According to r²SCAN+rVV10, orthorhombic Cs2SbH (space group Pnma) has an average Bader volume of Cs of 44.9 Å^3, an average Bader volume of Sb of 63.8 Å^3 and an average Bader volume of H of 12.5 Å^3.

According to r2SCAN, orthorhombic NbCuO3 (space group Pnma) has a closest Cu–O contact distance of 1.94 Å and a closest Nb–O contact distance of 1.99 Å.

At the r²SCAN+U level, Na4CoTeO6 (space group P2/c) shows a K/μ of 1.56, a longitudinal wave speed cL of 5.77 km s⁻¹, a shear sound velocity of 3.39 km s⁻¹, an average elastic wave velocity vm of 3.76 km s⁻¹, a Debye temperature θD of 494 K and a minimal lattice thermal conductivity (k_min) of 1.4 W/(m·K).

According to r2SCAN, tetragonal Al3Rh2Ti (space group P4/mmm) has a C11 of 299 GPa, a C12 of 86.2 GPa, a C13 of 125 GPa, a C33 of 203 GPa, a C44 of 126 GPa and a C66 of 102 GPa.

At the r²SCAN+rVV10 shifted to the HSE06 gap level, tetragonal PaRb2Br2Cl4 (space group I4/mmm) shows a refractive index at 589 nm (E ⊥ c) of 1.71 and a RI at 589 nm (along c) of 1.73.

According to r2SCAN, tetragonal Mo2CeSi2C (space group P4/mmm) has an average Bader volume of Ce of 19.3 Å^3, an average Bader volume of Mo of 14.8 Å^3, an average Bader volume of Si of 17.8 Å^3 and an average Bader volume of C of 10.7 Å^3.

According to r²SCAN+rVV10 shifted to the HSE06 gap, monoclinic ZnCuBr3 (space group C2/m) has a direct absorption onset at α = 1 μm⁻¹ of 3.24 eV, a computed absorption threshold measured from the band-gap energy of 0.31 eV, a direct absorption onset at α = 10 μm⁻¹ of 4.87 eV, an α at 589 nm (direct transitions only) of 0.00 per μm and a theoretical maximum power conversion efficiency of a 0.5 μm thick solar cell from direct absorption of 2.4 %.

According to r2SCAN, tetragonal Pd14ScTe (space group P4/mmm) has an occupation n_3d per Sc atom of 1.6, a centroid of the occupied Sc 3d PDOS (EF = 0) of -2.75 eV, an occupation n_4d per Pd atom of 9.3, a centroid of the occupied Pd 4d PDOS (EF = 0) of -2.54 eV, an occupation n_5s per Te atom of 1.7 and a centroid of the occupied Te 5s PDOS (EF = 0) of -12.68 eV.

At the r²SCAN+rVV10 level, La4RhPSe2 (space group P2/m) shows an orbital-resolved DOS at EF for La 5d (eV⁻¹ per La atom) of 1.23, an orbital-resolved DOS at EF for La 4f (eV⁻¹ per La atom) of 0.11, an orbital-resolved DOS at EF for Rh 4d (eV⁻¹ per Rh atom) of 0.41, an orbital-resolved DOS at EF for P 3p (eV⁻¹ per P atom) of 0.11 and an orbital-resolved DOS at EF for Se 4p (eV⁻¹ per Se atom) of 0.055.

At the r2SCAN level, tetragonal Ni4MgP2 (space group P42/mnm) shows a g(EF) of 0.45 per eV per atom.

According to r²SCAN+U, monoclinic Ga2MnAc3O9 (space group C2/m) has an occupation n_6d per Ac atom of 1.0, a barycentre of the filled part of the Ac 6d band referenced to the valence band edge Ev of -4.10 eV, an occupation n_5f per Ac atom of 0.4, a barycentre of the filled part of the Ac 5f band referenced to the valence band edge Ev of -3.79 eV, an occupation n_2p per O atom of 4.9 and a barycentre of the filled part of the O 2p band referenced to the valence band edge Ev of -3.65 eV.

According to r2SCAN, LaIn2Ga (space group P4/mmm) has an optical absorption per unit volume of a small spherical particle in water between 400 and 700 nm of 15 μm²/μm³ and an optical absorption per unit volume of a small spherical particle in water between 700 and 1350 nm of 3.4 μm²/μm³.

According to r²SCAN+rVV10, monoclinic NH7ZnP2O8 (space group P21/c) has a mean atomic volume of 9.6 Å³/atom. Experiment gives it a volume of 10.29 Å³/atom (298 K, diffraction).

At the r²SCAN+U level, monoclinic NiC2O4 (space group P21/c) shows an occupation n_3d per Ni atom of 8.2, a barycentre of the filled part of the Ni 3d band referenced to the valence band edge Ev of -2.42 eV, an occupation n_2p per C atom of 1.8, a barycentre of the filled part of the C 2p band referenced to the valence band edge Ev of -6.67 eV, an occupation n_2p per O atom of 4.7 and a barycentre of the filled part of the O 2p band referenced to the valence band edge Ev of -3.77 eV.

At the r2SCAN level, Sc4Rh2AuIn (space group R-3m) shows a density of states at the Fermi level with spin-orbit coupling of 0.67 per eV per atom.

At the r2SCAN level, monoclinic Ag3F8 (space group P21/c) shows a me* of 7.90 m_e.

According to HSE06, BaLaBiO4 (space group Imma) has a computed minimum direct band gap of 3.35 eV, a computed band gap with SOC of 2.67 eV and a computed lowest direct bandgap including spin-orbit interaction of 2.96 eV.

At the r2SCAN level, monoclinic GaInZn11 (space group C2/m) shows an occupation n_4s per Ga atom of 1.6, a centroid of the occupied Ga 4s PDOS (EF = 0) of -6.46 eV, an occupation n_4p per Ga atom of 3.2 and a centroid of the occupied Ga 4p PDOS (EF = 0) of -3.95 eV.

According to r²SCAN+U+rVV10, monoclinic Ga2Mn3Br8 (space group C2/m) has a magnetic moment per atom of 0.00 Bohr magnetons per atom.

At the HSE06 level, monoclinic CoZn2Cl6 (space group C2/c) shows a computed energy gap of 4.73 eV.

According to r2SCAN, trigonal Mn8VHf3 (space group P3m1) has a mean atomic volume of 15.4 Å³/atom.

According to r2SCAN, orthorhombic CuSeF (space group Pmn21) has a daylight transmission at 10 nm thickness of 38 %, a bandwidth of hyperbolic dispersion of 0.65 eV and an interband ε2 averaged over 800–2500 nm of 25.

At the r2SCAN level, Sr2IrPt3Sb4 (space group P-4m2) shows an occupation n_5p per Sb atom of 3.6 and a centroid of the occupied Sb 5p PDOS (EF = 0) of -4.07 eV.

According to r2SCAN, YNiAl2 (space group Cmmm) has a closest Ni–Al contact distance of 2.36 Å and a closest Y–Al contact distance of 3.12 Å.

At the r2SCAN level, triclinic Gd2GeO7C (space group P-1) shows an occupation n_5d per Gd atom of 1.1, a barycentre of the filled part of the Gd 5d band referenced to the valence band edge Ev of -3.28 eV, an occupation n_4f per Gd atom of 7.1, a barycentre of the filled part of the Gd 4f band referenced to the valence band edge Ev of -2.71 eV, an occupation n_4s per Ge atom of 0.5 and a barycentre of the filled part of the Ge 4s band referenced to the valence band edge Ev of -6.93 eV.

At the r2SCAN level, Mg2CuGe (space group P21/m) shows a ΔEf of -0.14 eV atom⁻¹.

At the r2SCAN level, rhombohedral Au6PtBa12 (space group R-3) shows a mean atomic volume of 43.5 Å³/atom.

According to HSE06, trigonal Nb2LaBa3O9 (space group P-3m1) has a maximum absolute site-projected moment within Nb spheres of 0.19 Bohr magnetons.

According to r2SCAN, monoclinic Cu3Ba2NaS5 (space group C2/m) has a me* of 0.59 m_e.

At the r²SCAN shifted to the HSE06 gap level, rhombohedral HfY3Na3S8 (space group R-3m) shows a direct absorption onset at α = 1 μm⁻¹ of 3.30 eV, a computed absorption threshold measured from the band-gap energy of 0.39 eV, a direct absorption onset at α = 10 μm⁻¹ of 3.85 eV, an α at 589 nm (direct transitions only) of 0.00 per μm and a theoretical maximum power conversion efficiency of a 0.5 μm thick solar cell from direct absorption of 2.4 %.

At the r2SCAN level, double perovskite RuErBa2O6 shows an occupation n_5p per Ba atom of 5.9, a barycentre of the filled part of the Ba 5p band referenced to the valence band edge Ev of -11.30 eV, an occupation n_5d per Er atom of 1.4, a barycentre of the filled part of the Er 5d band referenced to the valence band edge Ev of -3.27 eV, an occupation n_4d per Ru atom of 5.5 and a barycentre of the filled part of the Ru 4d band referenced to the valence band edge Ev of -4.21 eV.

According to r2SCAN, hexagonal WP (space group P-6m2) has a ΔEf of -0.43 eV atom⁻¹.